First-principles data

Crystal; Symmetry; Case; Method; Remark; Result; experiment
cubic BaSrZr2O6; Fm-3m, no. 225; -; GGA-PBE; -; calculated band gap 3.23 eV; -
orthorhombic Zr2O3Te; Pmm2, no. 25; -; GGA-PBE; -; electron effective mass 0.44 m_e; -
rhombohedral SnZrS3; R3m, no. 160; -; SevenNet-l3i5 (machine-learned potential); -; volume 26.7 Å³/atom; SnZrS3 (Pnma): volume 23.63 Å³/atom (295 K, diffraction)
molybdenum(IV) selenide; -; nanosheet; LDA; -; lowest optical phonon at the zone centre (negative if imaginary) 170.8 cm⁻¹; -
indium monophosphide; -; -; r²SCAN; -; "shear modulus (Hill average) 34.84 GPa; Young's modulus (Hill average) 89.26 GPa; elastic constant C11 97.76 GPa; elastic constant C12 52.89 GPa; elastic constant C44 46.81 GPa"; shear modulus 34 GPa, Young's modulus 92 GPa (zincblende, single crystal, 300 K, any direction within (111) plane, derived from measured elastic constants, ultrasound velocity), C11 101.1 GPa, C12 56.1 GPa (zincblende, 300 K), C44 46 GPa
Na2MgCd; P63/mmc; -; r²SCAN; doubtful: it includes the strain energy of another functional's geometry; formation energy 0.01 eV/atom; -
NaCl-type hafnium(IV) carbide; -; -; GGA-PBEsol; without LO-TO splitting; highest zone-center phonon 451 cm-1; -
tetragonal HfRu2VO8; P-4m2, no. 115; -; GGA-PBEsol; -; density of states within about 0.4 eV of the Fermi level 0.703 states/eV per atom; -